According to WC, AsGeHf₄N₂ in P-6m2 (remark: doubtful: it includes the strain energy of another functional's geometry) has a formation energy of -1.3 eV per atom.
According to PBEsol, ordered GeS₀.₂₅Se₀.₇₅ in R-3m has a calculated band gap of 0.0 eV. As measured, GeS0.25Se0.75 (alloy, Pnma) has a band gap of 1.27 eV (nanostructure, diffuse reflectance).
At the PBEsol level, wurtz-kesterite Cu₂S₄SiZn (+0.75% isotropic strain within the (001) plane) (remark: without LO-TO splitting) shows a highest zone-center phonon of 497 cm⁻¹.
At the DD-PBE0 level, In₂N₇Sc₃Y₂ in R3m shows a calculated band gap of 1.4 eV.
At the SevenNet-0 (machine-learned potential) level, Ag₂GaSr in R-3m ([1-100] axis strained uniaxially by -1.6%) (remark: without LO-TO splitting) shows a highest zone-center phonon of 144 cm⁻¹.
At the PBEsol level, TiV2Mo in F-43m (remark: doubtful) shows a phonon-limited resistivity at 300 K of 32 μΩ cm.
At the PET-OMat-S (machine-learned potential) level, MgTi₂Zr₃ in P4/mmm shows a shear modulus (Hill average) of 28.24 GPa, a Young's modulus (Hill average) of 74.82 GPa, an elastic constant C11 of 124.7 GPa, an elastic constant C12 of 45.97 GPa, an elastic constant C13 of 52.90 GPa and an elastic constant C33 of 92.43 GPa.
At the OFR2 level, ordered Sc₀.₆₂₅In₀.₃₇₅N in Pmmm shows a formation energy of -1.3 eV per atom.
According to v2-sregTM, B₂BaO₆Pb in R-3 (+1% isotropic strain within the (10-10) plane) has a calculated smallest direct gap of 2.716 eV.
At the PBEsol level, Ga₂NbRh₃ in P4/mmm shows an elastic constant C33 of 342.2 GPa, an elastic constant C44 of 120.1 GPa, a Poisson's ratio (Hill average) of 0.303, a longitudinal speed of sound in a polycrystal of 5.858 km/s, a transverse speed of sound in a polycrystal of 3.112 km/s and an elastic Debye temperature of 429.3 K.
At the r²SCAN+D4 level, BaBrClH in Pm shows a static dielectric constant of 8.
At the PET-OMat-S (machine-learned potential) level, Ga₂InSb₃ in Imm2 shows an elastic Debye temperature of 217.6 K.
According to PET-OMAD-S (machine-learned potential), CuLaSn in F-43m has a formation energy of -0.6 eV per atom.
At the PET-MAD-S 1.6+D3(BJ) (machine-learned potential) level, BeGaAlTe4 in I-4 shows a volume of 28 Å³ per atom.
At the HSE06 level, hexagonal BN (under +3% shear between [11-20] and [1-100]) shows a calculated smallest direct gap of 5.936 eV. When BN (hexagonal layered, P63/mmc) is measured, the smallest direct gap is 6.36 eV (film, 300 K, photocurrent excitation spectroscopy).
According to PET-OMAD-S (machine-learned potential), La2InSi2 in Immm has a bulk modulus of 69 GPa.